First-principles data

We ran PBEsol on CaNiO3 [#221] (remark: doubtful) and found that its volume is 10.2 Å³ per atom.

We ran PET-OMat-S (machine-learned potential) on Cs4NiO4 [#12] (remark: doubtful: it relaxed to a cell whose proportions differ from the given one's by over 8%) and found that its volume is 26.0 Å³ per atom.

In experiments on GeS2 (P21/c), the volume is 25.78 Å³/atom (diffraction). When β-GeS2 [#14] is calculated with rVV10, the volume is 26.1 Å³ per atom.

In the lab, unstrained IrO2 (P42/mnm) shows a volume of 10.68 Å³/atom (diffraction). When IrO2 [Pa-3] (-3% biaxial strain in the (001) plane) is calculated with r2SCAN, the volume is 9.5 Å³ per atom.

When HfTaS2Se2 [#12] (-2.25% equibiaxial strain in (100)) is calculated with rev-vdW-DF2, the volume is 21.2 Å³ per atom.

When Pb8S5Se3 [#12] (C2/m configuration, 46% heteroatomic pairs) is calculated with PET-OMat-S (machine-learned potential), the volume is 28.2 Å³ per atom.

We ran HSE03 on Eu3ScPt4 [#123] and found that its volume is 22.1 Å³ per atom.

We ran PBEsol on Li2MgSiS4 [#82] (-2% equibiaxial strain in (001)) and found that its volume is 19.7 Å³ per atom.